First-principles data

Sr2AlBiO6 (I4/m, tetragonal) by HSE06 → calculated VBM–CBM gap 2.40 eV
NbMo7 (P4/mmm), +2.4% shear strain between [100] and [001] by optB88-vdW → calculated VBM–CBM gap 0.00 eV
GaAlPSb (Pmc21, orthorhombic), keeping the GaAlAsSb lattice by WC (remark: doubtful: the gap is so narrow that the bands may be crossed or inverted) → calculated VBM–CBM gap 0.13 eV
SnSi2 (Pm) by r²SCAN → calculated VBM–CBM gap 0.40 eV
C10H8N2 (P21/c, monoclinic) by non-SCC DFTB+LJ (tight binding) → calculated VBM–CBM gap 3.96 eV
In4BPAs4 (Imm2, orthorhombic) by r²SCAN → calculated VBM–CBM gap 0.00 eV
MnRuGe (P63/mmc, hexagonal) by HSE06 → calculated VBM–CBM gap 0.00 eV
ZrTi3O8 (Pm, monoclinic), +2.4% strain along [010], no Poisson relaxation by DD-RSH-CAM → calculated VBM–CBM gap 5.15 eV
Li2CdSiSe2Te2 (Fmm2, orthorhombic) by HSE06 → calculated VBM–CBM gap 1.82 eV
monochlorogermane (Cmc21, orthorhombic) by HSE06+D3 → calculated VBM–CBM gap 6.16 eV
ZrPd6Ga (Cmmm, orthorhombic), P4/mmm ordering by HSE06 → calculated VBM–CBM gap 0.00 eV
ZrV2Se4Te2 (P3m1, trigonal), antiferromagnetic order between adjacent (10-10) planes by mBEEF → calculated VBM–CBM gap 0.00 eV
tetragonal strontium titanium trioxide, (110) biaxial strain, ε = -0.75% by HSE06 → calculated VBM–CBM gap 3.35 eV; vs observed: unstrained SrTiO3 (perovskite, I4/mcm): band gap = 3.22 eV (single crystal, 8 K, photoluminescence)
monoclinic tetrabromomethane (C2/c, monoclinic) by DD-RSH-CAM → calculated VBM–CBM gap 5.61 eV
Co2WSi3 (P-4m2) by HSE06 → calculated VBM–CBM gap 0.61 eV
Ag7Zr6F31 (R-3), +1% uniaxial strain along [11-20] by GW (G0W0 from r2SCAN) → calculated VBM–CBM gap 5.85 eV
PtNi2CuRu4 (P4mm) by HSE06 → calculated VBM–CBM gap 0.00 eV
Mo2OsTe4 (P-1, triclinic) by B1WC → calculated VBM–CBM gap 1.01 eV
C7H13ClN2O5 (P21/c, monoclinic), +1.2% shear, axes [001] and [010] by LDA (remark: doubtful: the cell may not be fully relaxed) → calculated VBM–CBM gap 4.11 eV
HfTiZr4Si4 (P4/m), +2% biaxial strain in the (001) plane, other dimensions held by r²SCAN → calculated VBM–CBM gap 0.00 eV
AlB4Sb3As2 (R3m, rhombohedral), uniaxially strained by +1.5% along [11-20] by r²SCAN → calculated VBM–CBM gap 0.00 eV
IrCoNiSi6 (Imm2, orthorhombic) by r2SCAN+rVV10 → calculated VBM–CBM gap 0.00 eV
C10H18Br2N4S2Sn (P-1, triclinic), uniaxially strained by -1.2% along [010] by vdW-DF2 (remark: doubtful: the cell's symmetry or starting geometry may have kept it from a lower structure) → calculated VBM–CBM gap 3.36 eV
tin(IV) oxide (I4/m, tetragonal), +3.38% shear, axes [100] and [001] by evGW0@r2SCAN → calculated VBM–CBM gap 4.07 eV; vs observed: unstrained SnO2 (rutile, P42/mnm): band gap = 3.5 eV